1. tetragonal Sn₃Y₂Sb in I4₁/amd: r2SCAN+rVV10 bulk modulus B0 65 GPa
2. kyanite (Al2SiO5) in P-1: Boltzmann equation in r2SCAN coherence fraction κC/(κP + κC) at 300 K from r2SCAN BTE calculations 3.57 %, κL,max/κL,min at 300 K (r2SCAN, BTE) 1.24, 300 K lattice thermal conductivity (LTC) in the lowest-κ direction from r2SCAN Boltzmann transport calculations 21.46 W/(m K), mean relative phonon linewidth at 300 K (BTE, r2SCAN) 0.77 %, r2SCAN direction-averaged lattice thermal conductivity κL at 300 K 23.4 W/(m K); vs experimental value: thermal conductivity 14.18 W/(m K) (kyanite, 295 K)
3. tetragonal germanium(IV) sulfide in I4̄2d: a calculation of effective masses (r2SCAN on HSE06's structure, without spin-orbit coupling) splitting between the top two valence bands at the VBM 0.34 eV
4. orthorhombic Cd₂HgTe₃(1 3 2) surface in Imm2: r2SCAN+rVV10 surface energy γ 0.33 J/m2
5. ZnAlAsS in R3m: HSE06 hybrid DFT V/N 21.5 Å³/atom
6. rhombohedral platinum(IV) sulfide in R3̄m: r2SCAN+D4 theoretical density 7.18 g/cm^3, ΔE vs. competing phases 7 meV/atom; vs experimental value: PtS2 (P-3m1): density 7.66 g/cm³ (298 K)
7. tetragonal CdBeSi₂As₄ in I4̄: DD-RSH-CAM with spin-orbit coupling offset of the lowest direct gap above the band gap calculated with DD-RSH-CAM 0.04 eV
8. monoclinic In₂CuAsS₂ in Cm: r2SCAN+rVV10 net spin moment 0.00 Bohr magnetons per atom
9. Ta3P in P42/n: r2SCAN, for the best-conducting or the mean polarisation (remark: above a zero of ε1 at 0.88 eV that is too damped to count) lowest plasmon energy for the most conductive or the average polarisation 22.43 eV
10. B2 HfCo in Pm-3m: r2SCAN meta-GGA maximum magnetic moment on an individual atom 1.44 μB, magnetization 0.35 T, abs(P(EF)) 63 %, FM stabilisation energy against the most favourable competing order 34 meV per magnetic atom
11. tetragonal HgPr₂O₂ in I4/mmm: r2SCAN meta-GGA (remark: 4f moments left out) net spin moment 0.00 Bohr magnetons per atom
12. hexagonal perovskite Ta₄Ba₅O₁₅: HSE06 hybrid DFT V/N 14.3 Å³/atom; vs experimental value: volume 14.29 Å³/atom (298 K, diffraction)
13. tetragonal In₁₁Cu₉Se₂₀ in I4̄: r2SCAN+rVV10 electron effective mass for density of states calculations 2.67 m0, density of states effective mass of holes mdh 2.90 m0, minimum CB to CB+1 separation ΔE_min around the CBM 0.23 eV, m*e along the lightest axis 0.98 m0, effective electron mass mn* in the direction of largest mass 1.08 m0, energy of the lowest opposite-spin conduction state above the conduction band minimum 0.00 eV
14. La2C in R-3m, compare: elements: DFT (PBEsol) volume calculated with the PBEsol functional 26.56 Å³/atom, energy of formation ΔEf (GGA-PBEsol) -0.120 eV atom⁻¹
15. tetragonal AlCd₃O₄ in I4̄2m: r2SCAN meta-GGA minimum over directions of the phonon-limited resistivity ρ at 300 K (r2SCAN, with SOC correction if any) 39.14 μΩ·cm
16. layered perovskite MoSr₂O₄: r2SCAN meta-GGA maximum magnetic moment on an individual atom 0.85 μB, magnetization 0.00 T, abs(P(EF)) 0.00 %, FM stabilisation energy against the most favourable competing order -72 meV per magnetic atom